DFT results

NiFeO(PO4) (Pnma); r²SCAN+U+rVV10; average volume per atom 11 Å³/atom [measured: volume = 10.75 Å³/atom (diffraction)]
PbTi15O32 (P-4m2); r²SCANh; average volume per atom 12 Å³/atom
Ca<sub>3</sub>PtAl<sub>8</sub>O<sub>16</sub> (Cm); r²SCAN; average volume per atom 10 Å³/atom
Bi<sub>2</sub>InS<sub>4</sub>I (C2/m); r²SCAN+rVV10; average volume per atom 26 Å³/atom
Pr2NiRu (P21/m); r²SCAN; average volume per atom 23 Å³/atom
MnI<sub>2</sub> (manganous iodide) (P-3m1); optB86b-vdW; average volume per atom 33 Å³/atom
Ag8Hg16In7ZrSe32 (P1); r²SCAN+rVV10; average volume per atom 28 Å³/atom
RaSi<sub>4</sub>O<sub>9</sub> (P321); r²SCAN; average volume per atom 12 Å³/atom
ZrReP (Pnma); r²SCAN; average volume per atom 16 Å³/atom
scheelite-type calcium selenate; r²SCAN; average volume per atom 12 Å³/atom
Zr3SiO (Cmcm); r²SCAN+rVV10; average volume per atom 16 Å³/atom
Sr<sub>3</sub>Ga<sub>2</sub>O<sub>6</sub> (P2<sub>1</sub>); HSE06+D3; average volume per atom 17 Å³/atom